Simulation summary

NbNiSi (F-43m, No. 216) by DFT (LDA) -> a-axis length 5.568 angstrom, volumetric mass density 6.914 g/cm^3, average nearest-neighbor distance 2.411 angstrom, minimum first-shell distance around Nb 2.411 angstrom, longest Nb–neighbour distance in the first coordination sphere 2.411 angstrom
VSe2, 2D sheet by DFT-PBE (remark: doubtful) -> a-axis length 3.351 angstrom
ZrTa3Nb4N8 (P3m1, No. 156), 6 GPa by DFT-r2SCAN -> a-axis length 2.967 angstrom, c-axis lattice parameter 22.27 angstrom, volumetric mass density 10.93 g/cm^3, average nearest-neighbor distance 2.195 angstrom, minimum first-shell distance around Nb 2.165 angstrom, longest Nb–neighbour distance in the first coordination sphere 2.218 angstrom
AlB2N3 (P3m1, No. 156), 2 GPa by rev-vdW-DF2 -> a-axis length 2.639 angstrom, c-axis lattice parameter 16.10 angstrom, volumetric mass density 3.099 g/cm^3, average nearest-neighbor distance 1.618 angstrom, minimum first-shell distance around N 1.524 angstrom, longest N–neighbour distance in the first coordination sphere 1.856 angstrom
NaBaTiBiO6 (F-43m, No. 216), 12 GPa by DFT-r2SCAN -> a-axis length 7.918 angstrom, volumetric mass density 6.867 g/cm^3, average nearest-neighbor distance 2.107 angstrom, minimum first-shell distance around Na 2.800 angstrom, longest Na–neighbour distance in the first coordination sphere 2.800 angstrom, volumetric change -6.440 %
CsRb2NiF5 (P4/mbm) by PBE+U -> a-axis length 7.646 angstrom, c-axis lattice parameter 6.480 angstrom
Er2NiAl6Si4 (R-3m, No. 166) by DFT-PBE -> a-axis length 4.104 angstrom, c-axis lattice parameter 50.13 angstrom
Sn5S2Se2Te (Imm2, No. 44), under biaxial strain of +1.5% in the (010) plane by DFT-PBEsol -> a-axis length 4.253 angstrom, b-axis length 5.951 angstrom, c-axis lattice parameter 21.31 angstrom, volumetric mass density 5.810 g/cm^3, average nearest-neighbor distance 2.883 angstrom, minimum first-shell distance around Sn 2.810 angstrom
Ti2IrPtSi4 (Pm, No. 6), under biaxial strain of +1.5% in the (100) plane by DFT (LDA) -> a-axis length 4.983 angstrom, b-axis length 3.988 angstrom, c-axis lattice parameter 5.664 angstrom, volumetric mass density 8.787 g/cm^3, average nearest-neighbor distance 2.508 angstrom, minimum first-shell distance around Ti 2.572 angstrom
TiO2 (P3_221, No. 154) by DFT-PBEsol -> a-axis length 5.713 angstrom, c-axis lattice parameter 6.274 angstrom, volumetric mass density 2.244 g/cm^3, average nearest-neighbor distance 1.808 angstrom, minimum first-shell distance around Ti 1.808 angstrom, longest Ti–neighbour distance in the first coordination sphere 1.808 angstrom [expt.: TiO2 (tetragonal): density = 4.26 g/cm³ (colourless tetragonal form)]
matlockite-type BaFCl (P4/nmm), at 1.5 GPa by DFT-r2SCAN -> a-axis length 4.357 angstrom, c-axis lattice parameter 7.159 angstrom, volumetric mass density 4.687 g/cm^3, average nearest-neighbor distance 2.811 angstrom, minimum first-shell distance around Cl 3.173 angstrom, longest Cl–neighbour distance in the first coordination sphere 3.325 angstrom [expt.: BaFCl (P4/nmm) at ambient pressure: a = 4.394, c = 7.225 Å (diffraction); BaFCl (tetragonal, P4/nmm) at ambient pressure: density = 4.51 g/cm³ (291 K)]
Zr3Fe3Ge2Si10 (P2, No. 3) by DFT-PBE -> a-axis length 4.725 angstrom, b-axis length 13.21 angstrom, c-axis lattice parameter 4.832 angstrom, conventional unit cell angle β 118.5 deg
corundum-type In2O3, under biaxial strain of +1.5% in the (0001) plane by DFT-PBEsol -> a-axis length 5.601 angstrom, c-axis lattice parameter 14.32 angstrom, volumetric mass density 7.111 g/cm^3, average nearest-neighbor distance 2.148 angstrom, minimum first-shell distance around O 2.148 angstrom, longest O–neighbour distance in the first coordination sphere 2.272 angstrom [expt.: unstrained In2O3 (R-3c): a = 5.487, c = 14.51 Å (diffraction); unstrained In2O3 (α, corundum, R-3c): density = 7.3115 g/cm³]
ordered Sc0.8In0.2N (I4/m, No. 87), under biaxial strain of -1% in the (001) plane by DFT-r2SCAN -> a-axis length 7.116 angstrom, c-axis lattice parameter 4.566 angstrom, volumetric mass density 5.239 g/cm^3, average nearest-neighbor distance 2.200 angstrom, minimum first-shell distance around N 2.184 angstrom, longest N–neighbour distance in the first coordination sphere 2.318 angstrom
Ti3MoSi3Ge (Pmm2, No. 25), under biaxial strain of +2.4% in the (100) plane by DFT-r2SCAN -> a-axis length 3.456 angstrom, b-axis length 4.568 angstrom, c-axis lattice parameter 7.678 angstrom, volumetric mass density 5.431 g/cm^3, average nearest-neighbor distance 2.568 angstrom, minimum first-shell distance around Mo 2.577 angstrom
Mg2Co5NiB2 (P4/mbm, No. 127) by DFT-PBE -> a-axis length 8.779 angstrom, c-axis lattice parameter 2.761 angstrom
TaNbO5 (I4mm) by DFT-PBEsol -> a-axis length 5.234 angstrom, c-axis lattice parameter 9.599 angstrom, volumetric mass density 4.468 g/cm^3, average nearest-neighbor distance 1.903 angstrom
NbNiGe2Si2 (C2, No. 5), 10 GPa by DFT-PBEsol -> a-axis length 4.594 angstrom, b-axis length 8.024 angstrom, c-axis lattice parameter 4.940 angstrom, volumetric mass density 7.167 g/cm^3, average nearest-neighbor distance 2.575 angstrom, minimum first-shell distance around Ge 2.574 angstrom
SrFeGe (Cmcm, No. 63) by DFT-PBE -> a-axis length 4.229 angstrom, b-axis length 7.309 angstrom, c-axis lattice parameter 18.87 angstrom
LaYAl2O6 (I-42m, No. 121) by DFT-PBEsol -> a-axis length 5.257 angstrom, c-axis lattice parameter 7.538 angstrom, volumetric mass density 6.021 g/cm^3, average nearest-neighbor distance 1.993 angstrom
InVCGe (R3m, No. 160) by DFT-PBEsol -> a-axis length 3.743 angstrom, c-axis lattice parameter 18.37 angstrom, volumetric mass density 5.596 g/cm^3, average nearest-neighbor distance 2.064 angstrom
Ni3Ru (R-3m, No. 166) by DFT-PBE -> a-axis length 2.577 angstrom, c-axis lattice parameter 24.62 angstrom, volumetric mass density 9.747 g/cm^3, average nearest-neighbor distance 2.517 angstrom
PbSnZr2O6 (P4/mmm, No. 123) by DFT-PBEsol -> a-axis length 4.134 angstrom, c-axis lattice parameter 8.268 angstrom, volumetric mass density 7.102 g/cm^3, average nearest-neighbor distance 2.236 angstrom
NiSi3P4 (I-42m, No. 121), uniaxially strained by +4.5% along [110] by DFT (LDA) -> a-axis length 5.251 angstrom, c-axis lattice parameter 10.09 angstrom, volumetric mass density 3.189 g/cm^3, average nearest-neighbor distance 2.188 angstrom, minimum first-shell distance around Ni 2.139 angstrom, longest Ni–neighbour distance in the first coordination sphere 2.150 angstrom [expt.: unstrained NiSi3P4 (tetragonal famatinite type, I-42m): a = 5.155, c = 10.345 Å (300 K, powder XRD)]